Simulation summary

BaTi5O11 [P2_1/c, #14] was studied in HSE06+D3, where its computed lowest direct bandgap equals 4.35 eV.
When TaRh3 (Pm-3m) is measured, the volume is 14.38 Å³/atom (diffraction). L12 TaRh3 was studied in r²SCANh, where its cell volume per atom equals 14.3 Å^3/atom.